First-principles data

At the r2SCAN+rVV10 level, cubic Fe₃N₄ (space group Fd3̄m) (on the lattice of Fe3O4) shows a calculated Eg of 0.0 eV.

At the PBE level, a sheet of BiSbSeTe2 (+3.2% uniaxial strain in its plane, at right angles to a shortest lattice vector, other dimensions held) shows a calculated Eg of 0.5 eV.

At the PBE0@PBE level, cubic MoO₆Sr₂Zn (+0.75% biaxial strain in the (110) plane) shows a calculated Eg of 4.7 eV. In the lab, unstrained MoO6Sr2Zn (I4/m) shows a band gap of 2.7 eV (powder, diffuse reflectance).

At the PBE level, orthorhombic ordered Cd₀.₅Hg₀.₅Se (space group Pmn2₁) shows a calculated Eg of 0.0 eV.

According to HSE06@PBE, trigonal Al₂InN₃ (space group P3m1) (-2% uniaxial strain along [1-100]) has a calculated Eg of 1.5 eV.

At the GW (G0W0 from LDA) level, cubic HfO₄Si (space group F4̄3m) (+1% biaxial strain in the (001) plane) shows a calculated Eg of 7.3 eV. Experiment gives unstrained HfO4Si (amorphous) a band gap of 6.0 eV.

At the HSE06 level, rhombohedral CrCl3 (space group R-3) shows a calculated Eg of 3.8 eV. In the lab, it shows an optical gap of 1.76 eV (single crystal, low-temperature absorbance).

At the GW (G0W0 from PBE) level, trigonal BeCdClN (space group P3m1) shows a calculated Eg of 1.2 eV.

At the WC level, a sheet of BiSbSe3 shows a calculated Eg of 0.5 eV.

At the vdW-DF level, PbGe5C2 (space group P3m1) shows a calculated Eg of 0.0 eV.

At the LDA level, wurtzite GaP (space group P6₃mc) (+2% biaxial strain in the (10-10) plane) shows a calculated Eg of 1.1 eV. Measurements on GaP (P63mc) find a band gap of 2.19 eV (nanostructure, film, 10 K, photoluminescence excitation).

According to r2SCAN, CuNiRh2F12 (space group P-1) has a calculated Eg of 0.0 eV.

According to LDA, rhombohedral ordered NaTa₀.₅Nb₀.₅O₃ (space group R3̄) has a calculated Eg of 2.3 eV.

At the PBEsol level, monoclinic GeN₄Si₂ (space group Pm) (at 5 GPa) shows a calculated Eg of 3.8 eV.

According to rev-vdW-DF2, hexagonal CdH₂O₂ (+4.5% uniaxial strain along [11-20], other dimensions held) has a calculated Eg of 1.5 eV. Experiment gives CdH2O2 (P-3m1) a band gap of 4.45 eV (nanostructure, 40 nm, optical absorption).

According to PBE0, rhombohedral AsCd₂Cl (space group R3m) (+2.4% biaxial strain in the (0001) plane) has a calculated Eg of 0.4 eV.

At the PBE+D3(BJ) level, InGa2AlSe4 (space group P3m1) (+2% biaxial strain in the (0001) plane) shows a calculated Eg of 0.5 eV.

At the HSE06@PBE level, monoclinic Al₇As₂N₂P₃ (space group Cm) shows a calculated Eg of 1.6 eV.

At the LAK level, hexagonal Ge₂Mo₃Ru₃Si (space group P6̄) shows a calculated Eg of 0.0 eV.

At the PBE level, hexagonal As₂Hf₃PRu₃ (space group P6̄) (-1.5% biaxial strain in the (11-20) plane) shows a calculated Eg of 0.0 eV.

According to revPBE, hexagonal BaGeHSc (space group P6̄m2) has a calculated Eg of 0.0 eV.

At the HSE06 level, monoclinic ordered NbMoSe₃.₅Te₀.₅ (space group Pm) shows a calculated Eg of 0.0 eV.

At the PBE level, tetragonal O₆Pb₂SnTi (space group P4mm) (-3% uniaxial strain along [100]) shows a calculated Eg of 2.2 eV.

At the rev-vdW-DF2 level, orthorhombic BN₂Sc (space group Cmm2) (on the lattice of AlBN2) shows a calculated Eg of 0.0 eV.